Calculated properties

formula & space group & case & lab value & method & remark & highest optical phonon frequency at Γ [cm-1] \\
\hline
SrO$_{2}$ (strontium oxide) & Cmcm, No. 63 & uniaxial [100] strain of -1% & unstrained SrO2 (I4/mmm): highest zone-centre phonon 865 cm⁻¹ (powder, Raman) & GGA-PBEsol & without LO-TO splitting & 899 \\
Ti-Hf-Ni compound Ti$_{2}$HfNi & P4/mmm, No. 123 & - & - & GGA-PBEsol & without LO-TO splitting & 254 \\
Ti2RuSi2 & Immm & +0.8% biaxial strain in the (001) plane & - & PET-OMat-S (machine-learned potential) & without LO-TO splitting & 473 \\
LaSbO$_{4}$ & I4$_{1}$/a, No. 88 & - & - & GGA-PBEsol & without LO-TO splitting & 708 \\
Cs$_{3}$RbAu$_{2}$P$_{2}$ (cesium rubidium gold phosphide) & Pm, No. 6 & (001) biaxial strain, ε = -1.5% & - & r²SCAN & without LO-TO splitting & 300 \\
Au$_{8}$SF$_{6}$ & R$\bar{3}$, No. 148 & - & - & r²SCAN & without LO-TO splitting & 394 \\
YSrNO & P4/mmm, No. 123 & - & - & MACE-MPA-0 (machine-learned potential) & without LO-TO splitting & 402 \\
spinel ZnGa2O4 & Fd-3m & - & highest zone-centre phonon 714 cm⁻¹ (Raman) & HSE & without LO-TO splitting & 716 \\